First-principles data

* rhombohedral Al₂LiMg₃Zn₆ [R3m, #160]: GGA-PBEsol average DOS within approximately ±0.4 eV of the Fermi level 0.289 states/eV per atom, G_Hill 28.67 GPa, Hill-averaged Young's modulus 75.23 GPa, highest Gamma-point phonon wavenumber of the calculated cell 363.4 cm^-1, ΔE_mix vs. R-3m Mg₂Zn₃Al and R-3m Li₂Zn₃Al -8.836 meV/atom, ν (Hill average) 0.312
* trigonal AlIn₅P₆ [P-31m, #162]: SCAN average DOS within approximately ±0.4 eV of the Fermi level 0.323 states/eV per atom
* monoclinic Au₄V [C2/m, #12]: vdW-DF-C09 average DOS within approximately ±0.4 eV of the Fermi level 0.752 states/eV per atom, maximum atom-resolved spin moment 2.162 Bohr magnetons [measured: Au4V (I4/m): ordered moment 1 μB (for V, pulsed-field magnetization)]
* Zr3Ti2Cu [P4/mmm]: SCAN average DOS within approximately ±0.4 eV of the Fermi level 1.133 states/eV per atom
* hexagonal Se₂Ta [P-6m2, #187], (0001)-plane biaxial strain: -1%: HISS+SOC average DOS within approximately ±0.4 eV of the Fermi level 0.438 states/eV per atom
* rhombohedral Ni₂PtSe₆ [R-3, #148]: LDA (VWN)+SOC average DOS within approximately ±0.4 eV of the Fermi level 0.450 states/eV per atom
* monoclinic C₃Ge₄Si₂Sn₃ [Cm, #8]: HSE average DOS within approximately ±0.4 eV of the Fermi level 0.025 states/eV per atom, ΔE_mix vs. R3m SnGe₂C and R3m SnSi₂C -35.58 meV/atom
* VCu4 [C2/m]: r²SCAN (remark: not the ground state) average DOS within approximately ±0.4 eV of the Fermi level 0.528 states/eV per atom, G_Hill 54.47 GPa, Hill-averaged Young's modulus 145.7 GPa, highest Gamma-point phonon wavenumber of the calculated cell 270.6 cm^-1, maximum atom-resolved spin moment 1.871 Bohr magnetons, ν (Hill average) 0.337